Crystal	Symmetry	Case	Theory	Remark	Result	experiment
Ta3WMo4N4 (tantalum tungsten molybdenum nitride)	P4mm, tetragonal	(001) plane strained biaxially by -0.75%	GGA-PBEsol	-	unit cell dimension a 3.035 angstrom; unit-cell parameter c 15.59 angstrom; density ρ 13.49 g/cm3; average nearest-neighbour interatomic distance 2.159 angstrom; minimum first-shell coordination distance d_min of W 2.169 angstrom; distance from W to its farthest first-shell neighbor 2.214 angstrom	-
IrMoNi2Si4	Pm	-	r²SCAN	-	density of states within about 0.2 eV of the Fermi energy 0.272 states/eV per atom	-
rutile HfO2	P42/mnm	+0.8% biaxial strain in the (001) plane	rSCAN	-	hole conductivity effective mass (directional harmonic mean) 1.985 m_0	-
Mo2SSe2Te	P3m1, trigonal	-	PET-MAD-S 1.6 (machine-learned potential)	doubtful: it includes the strain energy of another functional's geometry	formation energy from the elements -0.66 eV atom⁻¹	-
SnZn2Se2Te	P3m1, trigonal	pressurized to 1.5 GPa	GGA-PBE	doubtful	V/N 26.4 Å³ per atom	-
Ti2HgN2	P4mm	at 5 GPa	GGA-PBEsol	-	density of states within about 0.2 eV of the Fermi energy 0.430 states/eV per atom	-
Ga5P4As	R3m	-	SevenNet-l3i5 (machine-learned potential)	-	compression modulus 69 GPa	-
HfSi2N4	Cc, monoclinic	-	PBE0@PBE	-	theoretical direct band gap 4.003 eV	-
ZrHf2BC2	P3m1, trigonal	-	SCAN	-	density of states within about 0.2 eV of the Fermi energy 0.228 states/eV per atom	-
HfSiO4	Cmmm, orthorhombic	+1.5% [010]/[100] shear strain	SevenNet-l3i5 (machine-learned potential)	-	E_strain 0.495 meV per atom; shear stress 1.024 GPa	-
In4AlN2As3	R3m	-	GGA-PBE	-	V/N 22.5 Å³ per atom	-
Cu2AlGaO4 (copper aluminum gallium oxide)	P-3m1, trigonal	-	GW (G0W0@PBE)	-	theoretical energy band gap 2.33 eV	CuAl0.5Ga0.5O2 (alloy, R-3m): band gap 2.84 eV (optical absorption)
zinc-blende InSb	F-43m, cubic	-	rSCAN	-	formation energy from the elements -0.24 eV atom⁻¹	formation enthalpy -30.5 kJ/mol (298.15 K)
HfVS4	C2/m	no spin	PBE+D3(BJ)	doubtful	density of states within about 0.4 eV of the Fermi energy 0.574 states/eV per atom	-
Fe2CoNi intermetallic	R-3m, rhombohedral	-	EAM (force field)	-	lowest zone-center optical phonon frequency (negative if imaginary) 80.67 cm^-1	-
NbRu2Al intermetallic	P4/mmm, tetragonal	-	SevenNet-l3i5 (machine-learned potential)	-	lowest zone-center optical phonon frequency (negative if imaginary) 97.63 cm^-1	-